Calculated properties

Q: What does PET-OMAD-S (machine-learned potential) give for In3P2As (I-4m2) (remark: without LO-TO splitting)?
A: The maximum zone-center phonon frequency (no LO-TO splitting) is 314 1/cm.

Q: What does DFT (PBEsol) give for L12 LiAl3 (remark: without LO-TO splitting)?
A: The maximum zone-center phonon frequency (no LO-TO splitting) is 369 1/cm.

Task: estimate the DFT (PBEsol) result for Al2PSb (P-4m2) (remark: without LO-TO splitting).
Answer: maximum zone-center phonon frequency (no LO-TO splitting) 383 1/cm

Task: estimate the GFN1-xTB (tight binding) result for SiC (P-6m2) (remark: without LO-TO splitting).
Answer: maximum zone-center phonon frequency (no LO-TO splitting) 891 1/cm
Experimentally, SiC (3-layer polytype, F-43m) has a highest zone-centre phonon of 795 cm⁻¹ (Raman).

Task: estimate the PET-MAD-S 1.6 (machine-learned potential) result for rutile SnO2 (P42/mnm) (uniaxially strained by +1% along [001], zero transverse strain) (remark: without LO-TO splitting).
Answer: maximum zone-center phonon frequency (no LO-TO splitting) 749 1/cm
Measurements on unstrained SnO2 (rutile, P42/mnm) find a highest zone-centre phonon of 777 cm⁻¹ (single crystal, B2g mode).

Q: What does MACE-MPA-0 (machine-learned potential) give for WHfSi (I4mm) (remark: without LO-TO splitting)?
A: The maximum zone-center phonon frequency (no LO-TO splitting) is 247 1/cm.

Q: What does r2SCAN meta-GGA give for rocksalt NbC (Fm-3m) (ε_[110] = -1.2%, uniaxial) (remark: without LO-TO splitting)?
A: The maximum zone-center phonon frequency (no LO-TO splitting) is 528 1/cm.
In the lab, unstrained NbC (Fm-3m) shows a zone-centre TO phonon of 17 THz (zone-centre optical mode, TO and LO not distinguished).

Task: estimate the DFT (PBEsol) result for half-Heusler TaRuSb (remark: without LO-TO splitting).
Answer: maximum zone-center phonon frequency (no LO-TO splitting) 235 1/cm

Task: estimate the DFT (PBEsol) result for fluorite-type LaH2 (Fm-3m) (+1% biaxial strain parallel to (001), zero out-of-plane strain) (remark: without LO-TO splitting).
Answer: maximum zone-center phonon frequency (no LO-TO splitting) 942 1/cm

Task: estimate the rSCAN result for Al2AsSb (P-4m2) (-1% biaxial strain in the (001) plane) (remark: without LO-TO splitting).
Answer: maximum zone-center phonon frequency (no LO-TO splitting) 371 1/cm

Q: What does DFT (PBEsol) give for InScN2 (R3m) (remark: without LO-TO splitting)?
A: The maximum zone-center phonon frequency (no LO-TO splitting) is 587 1/cm.

Q: What does DFT (PBEsol) give for ScAuSi (F-43m) (remark: without LO-TO splitting)?
A: The maximum zone-center phonon frequency (no LO-TO splitting) is 269 1/cm.